Calculated properties

Bi3Ba4KO (I4/mcm) was studied in HSEsol, where its calculated E_g equals 1.23 eV.
Ca3SSe2 (P-6m2) was studied in PBE+D3, where its calculated E_g equals 2.00 eV.
Within hybrid DFT (HSE06), TiZrCa2O6 (I4/m) (lattice fixed to that of Sr2ZrTiO6) is found to have a calculated E_g of 4.18 eV.
Experiment gives ZnSe0.5Te0.5 (alloy, F-43m) a band gap of 2.3 eV. Zn2SeTe (R3m) was studied in HSE03, where its calculated E_g equals 1.38 eV.
Within HSE06@PBE, Ta3NbN4O4 (Cm) (+3% biaxial strain in the (001) plane, other dimensions held) is found to have a calculated E_g of 3.17 eV.
Measurements on GaAgSSe (alloy, I-42d) find a band gap of 2.33 eV (nanostructure, UV-vis absorption edge extrapolation). Within hybrid DFT (HSE06), GaAgSSe (P1) (ordered, space group P1, 67% unlike pairs) is found to have a calculated E_g of 1.59 eV.
Measurements on MgTe (P63mc) find a band gap of 3.49 eV (β, wurtzite, direct). Within PBE+D3, wurtzite MgTe is found to have a calculated E_g of 2.54 eV.
Within revPBE, TiHfSr2N4 (C2/m) (lattice fixed to that of Sr2HfZrN4) is found to have a calculated E_g of 0.20 eV.
As measured, unstrained HfO2 (monoclinic, P21/c) has a band gap of 5.7 eV. Within B3LYP, HfO2 (P42/nmc) (+0.8% uniaxial strain along [100]) is found to have a calculated E_g of 6.59 eV.
Sn3Ge3P5N3 (P-6) was studied in DFT-PBEsol, where its calculated E_g equals 0.00 eV.
In4Se3S (P3m1) was studied in r²SCAN+D3(BJ), where its calculated E_g equals 0.89 eV.
CdLi2SiO4 (C2/m) was studied in DFT (LDA), where its calculated E_g equals 2.27 eV.
When unstrained CsBr (Pm-3m) is measured, the band gap is 7.18 eV. CsBr (Fm-3m) (lattice fixed to that of RbBr) was studied in DFT (LDA), where its calculated E_g equals 4.63 eV.
As measured, TiMgO3 (geikielite, R-3) has a band gap of 3.7 eV. Within GW (G0W0@PBE), TiMgO3 (P4mm) is found to have a calculated E_g of 4.56 eV.
Within GLLB-SC, Hf2SrBaO6 (P4/mmm) ((001) biaxial strain, ε = +3%) is found to have a calculated E_g of 6.47 eV.
Within optB88-vdW, Zn5S4Se (I-4m2) ((001) biaxial strain, ε = -1.2%) is found to have a calculated E_g of 1.81 eV.
Within DFT-PBE, TiZrSrBaO6 (Pmm2) (uniaxially strained by +0.75% along [001]) is found to have a calculated E_g of 2.42 eV.
Within SCAN, VRuO4 (Cmmm) is found to have a calculated E_g of 0.00 eV.
PbGaTi6 (P-6m2) (under uniaxial strain of +3% in the [11-20] direction, other dimensions fixed) was studied in DFT (r2SCAN), where its calculated E_g equals 0.00 eV.
Within PBE0@PBE, an atomically thin sheet of BiSnSbTe4 (-3% in-plane biaxial strain) is found to have a calculated E_g of 1.48 eV.
Within HSE06@PBE, Ga3PAs2 (P3m1) (uniaxially strained by -2% along [1-100]) is found to have a calculated E_g of 1.42 eV.
Within hybrid DFT (HSE06), Zn4S3O (P3m1) ((0001)-plane biaxial strain: +2%, cell clamped out of plane) is found to have a calculated E_g of 2.11 eV.
Within vdW-DF2, AlScLa2S6 (P4/mmm) is found to have a calculated E_g of 1.14 eV.
Within PBE0@PBE, AlGe2TaO6 (Fm-3m) (at a pressure of 8 GPa) is found to have a calculated E_g of 3.77 eV.
Within hybrid DFT (HSE06), GeSb2S4 (R3m) is found to have a calculated E_g of 0.39 eV.
A sheet of GeSb2Te4 was studied in DFT-PBE, where its calculated E_g equals 0.32 eV.
As measured, SnSSe (alloy, P-3m1) has a band gap of 1.59 eV (nanostructure, diffuse reflectance). SnSSe (I212121) was studied in hybrid DFT (HSE06), where its calculated E_g equals 2.17 eV.
In the lab, Ta2O5 (phase not stated) shows a band gap of 4.0 eV (n-type). Ta2O5 (Pmm2) (under uniaxial strain of -1.5% in the [100] direction, other dimensions fixed) was studied in DFT-PBE, where its calculated E_g equals 2.01 eV.
Within SCAN, Ga3ScAl2N6 (P31m) (+1% biaxial strain in the (0001) plane, other dimensions held) is found to have a calculated E_g of 2.95 eV.
CuSn5O6 (P4mm) (+1.2% biaxial strain in the (001) plane) was studied in rev-vdW-DF2, where its calculated E_g equals 0.00 eV.
Ta2AsP (Imm2) was studied in r²SCAN+rVV10, where its calculated E_g equals 0.00 eV.
AlBN2 (Pmma) was studied in r²SCAN+rVV10, where its calculated E_g equals 2.77 eV.